Simulation summary

At the LAK level, WBiO4 (I41/a) (remark: doubtful: it includes the strain energy of another functional's geometry) shows an energy of formation of -1.85 eV/atom. According to DFT-PBE, half-Heusler lithium zinc phosphide (+2.25% axial strain in the [110] direction) has a volume of 16.1 Å³/atom. As measured, unstrained LiZnP (F-43m) has a volume of 16.08 Å³/atom (diffraction). At the DFT-PBE level, Al3As2PO12 (C2) (-0.8% uniaxial strain along [001]) shows an energy relative to the unstrained cell of 0.276 meV/atom and a uniaxial stress, positive in tension of -0.562 GPa. According to DFT-PBEsol, K4 S4 Sn1 (P-43m) has an energy of formation of -0.96 eV/atom. At the GW (G₀W₀@PBEsol) level, Ga4SeS3 (Pm) shows a theoretical smallest direct gap of 2.802 eV. According to DFT-PBEsol, Au1 Li1 Mg1 Sn1 (F-43m) has a volume of 18.0 Å³/atom. As measured, it has a volume of 16.89 Å³/atom (diffraction). According to WC, Ag1 Cu1 Sn1 (I4mm) (under 16 GPa pressure) has a density of states within about 0.2 eV of the Fermi level of 0.246 states/eV per atom and a mean Fermi velocity of 10.88 10⁵ m/s. According to GFN1-xTB (tight binding), WS2 (tungsten disulfide) (P63/mmc) (+3.6% (0001) biaxial strain) has a mean electron mass of 0.53 m_e. According to PET-OMat-S (machine-learned potential), Ir1 Ni1 Pt2 Si4 (Pm) has a lowest optical phonon at the zone centre (negative if imaginary) of 64.09 cm⁻¹. At the rigid-ion Morse (force field) level, ordered Ba0.5Sr0.5TiO3 (Amm2) (-1.5% axial strain in the [001] direction) (remark: doubtful) shows a volume of 12.4 Å³/atom. According to RPBE, ordered CuS0.4Se0.4Te0.2 (R3m) has a volume of 21.9 Å³/atom. According to MACE-MPA-0 (machine-learned potential), Co4 Ni1 Si10 (C2/m) has an energy of formation of -0.48 eV/atom. At the PBE+D3(BJ) level, ordered GaP0.5As0.5 (Pmn21) (-1% (001) biaxial strain) shows a theoretical band gap of 1.02 eV. Experiment gives unstrained GaP0.5As0.5 (alloy, F-43m) a band gap of 2.0 eV (300 K). According to rSCAN, Pb6SnSe7 (R-3) has a theoretical smallest direct gap of 0.316 eV. According to DFT (r2SCAN), Mg8FeCoO10 (Cm) has a largest spin moment on one atom of 3.590 μB. According to DFT-PBE, Ag1 Cu1 Ti2 (P4mm) (+0.75% (001) biaxial strain) has a density of states at the Fermi level of 0.622 states/eV per atom, a mean Fermi velocity of 3.651 10⁵ m/s, an energy relative to the unstrained cell of 0.773 meV/atom and a mean in-plane stress, positive in tension of 0.963 GPa. At the DFT-PBEsol level, Ba1 Cr1 Sb2 (I4/mmm) shows a density of states within about 0.2 eV of the Fermi level of 0.741 states/eV per atom and a largest spin moment on one atom of 3.093 μB. According to r2SCAN+D3(BJ), ordered Cd0.5Zn0.5ClBr (Cm) (under biaxial strain of +3% in the (100) plane, other dimensions fixed) has a mean electron mass of 0.34 m_e. At the PET-OMat-S+D3(BJ) (machine-learned potential) level, ordered CuGaS1.5Se0.5 (C2) (42% unlike-species pairs, C2 ordering) shows a volume of 19.2 Å³/atom. According to PET-OMat-S (machine-learned potential), wurtzite GaSb (P63mc) has a lowest optical phonon at the zone centre (negative if imaginary) of 40.24 cm⁻¹. According to MACE-MPA-0 (machine-learned potential), chalcopyrite magnesium silicon nitride (+1.5% (001) biaxial strain) has an energy relative to the unstrained cell of 2.141 meV/atom and a mean in-plane stress, positive in tension of 2.104 GPa. At the DFT-PBE level, ordered Hg0.5Zn0.5S0.75Se0.25 (P3m1) shows a lattice constant a of 4.075 Å, a lattice constant c of 27.05 Å, a density of 6.037 g/cm³ and a mean distance to the nearest neighbour of 2.447 Å. At the DFT-PBE level, monoclinic Ni4B3 (under biaxial strain of +2% in the (100) plane, other dimensions fixed) shows a density of states within about 0.4 eV of the Fermi level of 0.461 states/eV per atom, an energy relative to the unstrained cell of 9.160 meV/atom and a mean in-plane stress, positive in tension of 8.313 GPa. At the PBE+D3(BJ) level, ordered W0.5Mo0.5O2 (P-6m2) (+1% axial strain in the [1-100] direction) (remark: without LO-TO splitting) shows a top optical phonon of 717 cm-1.